- NaRhSe2 (R-3m): r2SCAN formation energy -0.8 eV per atom
- CoFe6Si7 (P4/mmm, #123): PET-OMat-S (machine-learned potential) formation energy -0.5 eV per atom
- Br6GaTi (R-3, #148): SevenNet-l3i5 (machine-learned potential) formation energy -1.0 eV per atom
- Au2HgS2SnTe2 (Fmm2, #42): r2SCAN formation energy -0.1 eV per atom
- LiNaBi2S4 (P2/m): LDA (remark: doubtful: it includes the strain energy of another functional's geometry) formation energy -0.8 eV per atom
- LiSe2Ti (R-3m, #166): PET-OMat-S (machine-learned potential) formation energy -1.2 eV per atom
- AgAl2CuS3Te (P1, #1), P1 chemical order, 50% hetero-pairs: LDA (remark: doubtful: it includes the strain energy of another functional's geometry) formation energy -0.6 eV per atom
- Pt8Sn (I4/mmm, #139): r2SCAN formation energy -0.2 eV per atom
- wurtzite MgS (P63mc, #186): PET-OMat-S (machine-learned potential) formation energy -1.4 eV per atom; vs experiment: MgS (Fm-3m): formation enthalpy -333 kJ/mol
- N5Y4Zr (I4/m, #87): HSE06 formation energy -1.8 eV per atom
- Pb2GeF8 (C2/m): PBEsol formation energy -2.4 eV per atom
- AgPt5 (Cmmm, #65): PBEsol formation energy 0.0 eV per atom
- NbNiSi (Imma, #74): r2SCAN formation energy -0.7 eV per atom
- Se3Sn2Te (R3m, #160): LDA (remark: doubtful: it includes the strain energy of another functional's geometry) formation energy -0.1 eV per atom
- KNaPRb (P63mc, #186): HSE06 formation energy -0.3 eV per atom
- Al2CCr5N2 (R-3m, #166), ferromagnetic: GAM (remark: doubtful: it includes the strain energy of another functional's geometry) formation energy 0.1 eV per atom
- Co2Si3 (P-3m1, #164): GAM formation energy -0.8 eV per atom
- Lu2STe (R3m, #160): HSE06 formation energy -1.7 eV per atom
- PdPtSi (Pnma, #62): PET-OMAD-S (machine-learned potential) formation energy -0.8 eV per atom
- IrNb5 (C2/m, #12): rev-vdW-DF2 (remark: doubtful: it includes the strain energy of another functional's geometry) formation energy -0.3 eV per atom
- BaSr2MgSb2O (I4mm): HSE06 formation energy -1.4 eV per atom
- PtTe2 (P63mc, #186): r2SCAN+D3(BJ) formation energy -0.4 eV per atom; vs experiment: PtTe2 (P-3m1): formation enthalpy -81 kJ/mol (powder, 298.15 K, calorimetry)
- K2SF2Cl4 (I4/mmm): r2SCAN formation energy -1.5 eV per atom
- Mg4Cd2STe5 (P3m1): HSE06 formation energy -0.8 eV per atom
- CGeSi2 (C2/m, #12): LAK (remark: doubtful: it includes the strain energy of another functional's geometry) formation energy 1.2 eV per atom
- AlAs2Ga3Sb2 (R3m, #160): PBEsol formation energy -0.2 eV per atom
- MgCu4Sn-type LuMgNi4: PBEsol formation energy -0.4 eV per atom
- CuH6SrTi (F-43m, #216): r2SCAN (remark: doubtful: it includes the strain energy of another functional's geometry) formation energy -0.1 eV per atom
- Mo2N4VZr (P-1, #2): PBEsol formation energy -1.0 eV per atom
- RbSc2Se4Tl (P-6m2, #187): HSE06 formation energy -1.6 eV per atom
- Ge5Se6 (R-3m, #166): rev-vdW-DF2 formation energy -0.2 eV per atom
- LiNiPdSc (F-43m, #216): PET-OMat-S (machine-learned potential) formation energy -0.5 eV per atom